First-principles data

PET-OMat-S (machine-learned potential) gives the (110) surface plane of L10 NiPd (11.5 Å film) a surface energy per unit area of 1.77 J/m^2.
PBEsol gives GeN₈Si₃Zr₂ in Pm an average volume per atom of 12.7 Å3/atom.
PBE predicts that GeHfMg₂O₆ in Cm (remark: doubtful: the cell and its end members may not have kept one structure) has a mixing energy relative to MgGeO₃ and MgHfO₃ in the C2/m structure of 37.95 meV atom⁻¹.
When BaO (Fm-3m) is measured, the electron affinity is 0.57 eV. HSE06@PBE gives the (110) surface plane of B1 BaO (9.8 Å film) an electron affinity χ of 1.09 eV.
PBEsol predicts that C-site P (site 6 of 8) in C₂SiTi in P3m1 (1 in 24) has an a-axis length of 3.201 Å, a cell length c of 21.35 Å, an average bond length at the dopant site (4 nearest neighbors) of 2.273 Å and a relative change in volume per atom of 2.350 %.
SevenNet-l3i5 (machine-learned potential) predicts that N substituting for C (site 4 of 4) in ZrTa6C7 in C2/m (1 in 21) has a substitution energy of -1.29 eV.
BLYP predicts that neutral N at an interstitial site in hexagonal B₂Nb (24-atom cell, Nb-rich) (remark: doubtful: it includes the strain energy of another functional's geometry) has an E_f of 4.70 eV.
PBE gives the (100) surface plane of Fe₂Ni₃ in C2/m (7.2 Å film) an E_vac − EF of 4.51 eV.
RPBE gives the (010) surface plane of MoSi₄W in Cmmm (11.7 Å film) an electronic density of states near the Fermi level (within about 0.2 eV) of 0.368 states/eV per atom.
Experiment gives HfO4Ti (orthorhombic alpha-PbO2 type, disordered, Pbcn) a formation enthalpy of -2034 kJ/mol (powder, 298 K, oxide-melt solution calorimetry with tabulated oxide enthalpies). revTPSS gives HfO₄Ti in P2₁/m (remark: doubtful: it includes the strain energy of another functional's geometry) a ΔEf of -3.23 eV atom⁻¹.
PBEsol gives the (100) surface of WTiO4 in I-4m2 (7.7 Å film) (remark: doubtful: it includes the strain energy of another functional's geometry) a surface energy per unit area of 1.01 J/m^2.
PET-MAD-S 1.6 (machine-learned potential) gives GePt₂Si in Pmn2₁ an ω_max(Γ) of the simulation cell of 373.1 cm-1.
SevenNet-0 (machine-learned potential) predicts that TaCo2Ni in R-3m has a bulk modulus B of 248 GPa.
HSE06 gives Se-site N in HSeY in P6̄m2 (1 in 8) a calculated widest band gap in the vicinity of the Fermi level of 1.524 eV, a calculated ε(lowest unoccupied) − ε(highest occupied) of 0.410 eV, a total spin magnetic moment of the cell of 0.999 μB and a largest atomic spin magnetic moment of 0.570 μB.
HSE06@PBE predicts that the (010) surface plane of GaInS₃ in Cc (6.7 Å film) has an ionization potential (IP) of 7.13 eV.
r2SCAN predicts that the (110) surface of MgZnSe2 in P4/mmm (10.9 Å film) has a calculated energy gap of 0.21 eV.